Computed values

* Mg4Zn2In [R-3m]: r2SCAN meta-GGA calculated band gap 0.00 eV
* Ba2Sr2Cu3CoO12 [Pm]: r2SCAN meta-GGA states at the Fermi level per eV per atom of its element (Ba 5d) 0.028, states at the Fermi level per eV per atom of its element (Sr 4d) 0.026, states at the Fermi level per eV per atom of its element (Cu 3d) 0.44, states at the Fermi level per eV per atom of its element (Co 3d) 0.49, states at the Fermi level per eV per atom of its element (O 2p) 0.64
* Sr3Cu2Sb4 [No. 12]: r2SCAN+rVV10 bulk modulus 44 GPa
* Sc3HfCu4 [R-3m]: r2SCAN meta-GGA mean Bader basin volume (Sc) 11.5 Å³, mean Bader basin volume (Hf) 15.8 Å³, mean Bader basin volume (Cu) 21.2 Å³
* NiCuZn [No. 107]: r2SCAN meta-GGA electrons per atom (filled shells, Ni 3d) 9.0, band centre from the Fermi level (filled shells, Ni 3d) -1.64 eV, electrons per atom (filled shells, Cu 3d) 9.8, band centre from the Fermi level (filled shells, Cu 3d) -3.18 eV, electrons per atom (filled shells, Zn 3d) 10, band centre from the Fermi level (filled shells, Zn 3d) -7.63 eV
* Pb2UF8 [No. 139]: r2SCAN+U electron density of states mass 23 m_e, effective density of conduction states at 300 K 2.7e+21 per cm³, distance to the next conduction band of its spin 0.19 eV, distance to the conduction bottom of the other spin 1.12 eV, hole mass 4.9 m_e, hole density of states mass 2.6 m_e
* Zr5In3 [No. 65]: r2SCAN meta-GGA colour CIELAB (L*) 78, colour CIELAB (a*) -3, colour CIELAB (b*) 2, colour CIELAB (C*) 4
* PaGe3 [No. 221]: r2SCAN meta-GGA formation energy -0.41 eV/atom
* PbBiS2Br [No. 11]: r2SCAN+rVV10 calculated least direct gap with spin-orbit coupling 1.31 eV
* Li2Tl2PaSe4 [No. 12]: HSE06 hybrid DFT calculated least direct gap 2.07 eV
* Cs4U3Mo3O20 [P1]: r2SCAN meta-GGA mean Bader basin volume (Cs) 37.3 Å³, mean Bader basin volume (U) 14.3 Å³, mean Bader basin volume (Mo) 10.7 Å³, mean Bader basin volume (O) 16.9 Å³
* MnPd4Al3 [R-3m]: r2SCAN meta-GGA (remark: metallic, and in good metals electrons carry most of the heat) bulk over shear modulus 3.08, longitudinal sound speed 5.34 km/s, transverse sound speed 2.54 km/s, mean sound speed 2.86 km/s, Debye temperature 350 K, minimum lattice thermal conductivity 0.98 W/(m K)
* Rh4Sn3Te [Pm]: r2SCAN meta-GGA states at Fermi level with spin-orbit coupling 0.22 per eV per atom
* Y3Pt2Ag [Cmmm]: r2SCAN meta-GGA bulk modulus 103 GPa
* TiCu5Zn2 [No. 139]: r2SCAN meta-GGA mean Bader basin volume (Ti) 9.9 Å³, mean Bader basin volume (Cu) 13.2 Å³, mean Bader basin volume (Zn) 12.3 Å³
* Sc4CuC2S [No. 187]: r2SCAN meta-GGA electrons per atom (filled shells, Sc 3d) 1.7, band centre from the Fermi level (filled shells, Sc 3d) -2.75 eV, electrons per atom (filled shells, Cu 3d) 9.8, band centre from the Fermi level (filled shells, Cu 3d) -3.25 eV, electrons per atom (filled shells, C 2p) 3.5, band centre from the Fermi level (filled shells, C 2p) -2.16 eV
* Sr2AcPaAs4 [No. 10]: r2SCAN+rVV10 formation energy -1.48 eV/atom
* Mg3Rh3In2 [No. 47]: r2SCAN meta-GGA elastic constant (C44) 73.6 GPa, elastic constant (C55) 82.3 GPa, elastic constant (C66) 60.4 GPa
* SrCaMgP2 [Cmc21]: r2SCAN+rVV10 elastic constant (C11) 121 GPa, elastic constant (C12) 37.7 GPa, elastic constant (C13) 28.8 GPa, elastic constant (C22) 96.8 GPa, elastic constant (C23) 35.2 GPa, elastic constant (C33) 56.0 GPa
* HfAu4Zn3 [P4/mmm]: r2SCAN meta-GGA states at Fermi level with spin-orbit coupling 0.38 per eV per atom
* NaBaPS4 [No. 11]: r2SCAN+rVV10 volume 26.3 Å³/atom
* Bi2GaTaO7 [Imma]: r2SCAN meta-GGA electrons per atom (filled shells, Ga 4p) 0.7, band centre from the valence band top (filled shells, Ga 4p) -3.71 eV, electrons per atom (filled shells, Ta 5d) 2.3, band centre from the valence band top (filled shells, Ta 5d) -4.38 eV, electrons per atom (filled shells, O 2p) 5.0, band centre from the valence band top (filled shells, O 2p) -2.84 eV
* Mg(H2SO4)2(HSO4)2 [No. 14]: r2SCAN+rVV10 volume 10.6 Å³/atom; vs measured: volume = 11.04 Å³/atom (diffraction)
* Ca2Mg2Zn [No. 166]: r2SCAN meta-GGA resistivity times mean free path along worst axis 20.2 ×10⁻¹⁶ Ω m²